- beta-lithium aluminide, +2% uniaxial deformation along [001]: PET-OMAD-S (machine-learned potential) (remark: without LO-TO splitting) maximum zone-center phonon frequency (no LO-TO splitting) 357 cm⁻¹
- PbLi$_{2}$SiO$_{4}$ [No. 152]: MACE-MPA-0 (machine-learned potential) (remark: without LO-TO splitting) maximum zone-center phonon frequency (no LO-TO splitting) 860 cm⁻¹
- ZnCd$_{2}$S$_{2}$Se [No. 119], (001)-plane biaxial strain: +0.5%: LDA (remark: without LO-TO splitting) maximum zone-center phonon frequency (no LO-TO splitting) 307 cm⁻¹
- LiC6 [P6/mmm]: PET-OMAD-S (machine-learned potential) (remark: without LO-TO splitting) maximum zone-center phonon frequency (no LO-TO splitting) 1399 cm⁻¹ [experimental value: highest zone-centre phonon 1595 cm⁻¹ (Raman)]
- Bi2O2Se [I4/mmm]: LDA (remark: without LO-TO splitting) maximum zone-center phonon frequency (no LO-TO splitting) 442 cm⁻¹
- PbMg2SeTe2 [Cm], on the lattice of PbCd2SeTe2: PBEsol (remark: without LO-TO splitting) maximum zone-center phonon frequency (no LO-TO splitting) 275 cm⁻¹
- CuScSTe [No. 25]: r²SCAN (remark: without LO-TO splitting) maximum zone-center phonon frequency (no LO-TO splitting) 379 cm⁻¹
- SrLaAlO4 [I4mm]: r²SCAN (remark: without LO-TO splitting) maximum zone-center phonon frequency (no LO-TO splitting) 666 cm⁻¹